Calculated properties

CrV3Zr4Ge4 (C2/m, monoclinic) by HISS → computed band gap 0.0 eV
Sn2Si2CGe3 (Cm, monoclinic) by LDA (remark: doubtful: it includes the strain energy of another functional's geometry) → formation energy 0.3 eV/atom
cadmium bromide (P3m1, trigonal) by HSE06+BSE → refractive index at 589 nm with excitons 2.228; vs lab value: CdBr2 (R-3m): refractive index 1.866 (at 589 nm, least principal value)
TaMn3Ge2C2 (P3m1) by SevenNet-l3i5 (machine-learned potential) (remark: without LO-TO splitting) → highest zone-center phonon frequency 603 cm-1
HfAl2N (Immm, orthorhombic) by r2SCAN → volume 14 Å³/atom
V2Ta5 (R-3m, rhombohedral) by PBEsol+DMFT → computed band gap 0.0 eV
Ni3YSi2 (Cmmm, orthorhombic) by PET-OMat-S (machine-learned potential) (remark: without LO-TO splitting) → highest zone-center phonon frequency 447 cm-1
Al2CO (P-4m2) by PBEsol → bulk modulus 155 GPa
Al3Fe4 (I4/mmm, tetragonal) by LDA → net magnetic moment 1.1 μB/atom
RhLuH6 (R-3m, rhombohedral) by r2SCAN → hole mass (harmonic mean over directions) 0.239 m_e, shear modulus (Hill average) 47.05 GPa, Young's modulus (Hill average) 119.4 GPa, elastic constant C11 169.3 GPa, elastic constant C12 44.96 GPa
calcium thioaluminate (I422, tetragonal) by GW (G0W0@HSE06) → computed smallest direct gap 5.639 eV; vs lab value: CaAl2S4 (Fddd): band gap 4.83 eV (single crystal, 13 K, optical absorption)
RbCsHOCl (P1, triclinic), biaxial ε_∥ = +1.5%, (001) plane by G0W0+BSE → binding energy of the lowest direct exciton 1.136 eV, energy of the lowest bright exciton 4.929 eV, refractive index at 589 nm with excitons 1.614
Pd3W (P6_3/mmc, hexagonal) by HSE06 (remark: without LO-TO splitting) → highest zone-center phonon frequency 241 cm-1
IrGe (P63/mmc) by r2SCAN → volume 16 Å³/atom; vs lab value: IrGe (Pnma): volume 15.37 Å³/atom (diffraction)
GeTe (Cmcm) by r²SCAN+D3(BJ) → lowest optical phonon at the zone centre (negative if imaginary) 21.28 cm⁻¹
IrAuSe2 (R-3m, rhombohedral) by HSE06 → lattice constant a 3.761 Å, lattice constant c 21.79 Å, density 10.21 g/cm³, mean distance to the nearest neighbour 2.439 Å
PbSiGe6 (I-4, tetragonal), biaxial ε_∥ = +1%, (001) plane by optB86b-vdW → density of states within about 0.2 eV of the Fermi level 0.053 states/eV per atom, energy relative to the unstrained cell 1.492 meV/atom, mean in-plane stress, positive in tension 0.912 GPa
Al2Ga3PAs4 (R3m, rhombohedral), in the In3Al2PAs4 lattice by mTASK → computed band gap 1.3 eV
Ga3PAs2 (Imm2, orthorhombic) by HSE06 → computed smallest direct gap 1.821 eV
BaCuGa (P-6m2) by SevenNet-l3i5 (machine-learned potential) (remark: doubtful: it relaxed to a cell whose proportions differ from the given one's by over 8%; without LO-TO splitting) → highest zone-center phonon frequency 178 cm-1
BiSbIn2O6 (R3) by r²SCAN50 (remark: doubtful) → energy of mixing from BiInO3 and SbInO3 in the R3c structure 8.909 meV/atom
GaAlCdSe3Te (P1, triclinic) by PBEsol → mean electron effective mass 0.15 m_e
ordered Mg0.5Zn0.5Te (Pmc2_1, orthorhombic) by PBEsol → static dielectric constant 10
Li2Ba2SbAs (P-6m2) by LDA → formation energy -1.0 eV/atom
Ta3Cu2 (I4/mmm) by WC → computed band gap 0.0 eV
NbLaSr2O6 (R-3, rhombohedral) by PBEsol → bulk modulus 125 GPa
InAgTe2O8 (C2/m, monoclinic) by r²SCANh → computed smallest direct gap 1.378 eV
ordered Cd0.25Hg0.75O (Pm, monoclinic), biaxial ε_∥ = -2%, (010) plane by r²SCAN+D3(BJ) → longest distance from O to its first shell of neighbours 2.152 Å, strain normal to the (010) plane 2.540 %
Al3Cu3NbTa (P4mm, tetragonal), biaxial ε_∥ = +1.5%, (001) plane by PET-OMAD-S (machine-learned potential) → lowest optical phonon at the zone centre (negative if imaginary) 102.9 cm⁻¹
Bi2S2Te (C2/m, monoclinic), +0.75% [100] uniaxial strain by rVV10 (remark: doubtful: it relaxed to a cell whose proportions differ from the given one's by over 8%) → energy relative to the unstrained cell 0.268 meV/atom, uniaxial stress, positive in tension 0.390 GPa
PdGe (P4/nmm) by BLYP → density of states within about 0.2 eV of the Fermi level 0.262 states/eV per atom, mean Fermi velocity 7.114 10⁵ m/s
Ir2YCa (P4/mmm, tetragonal) by PBEsol (remark: without LO-TO splitting) → highest zone-center phonon frequency 261 cm-1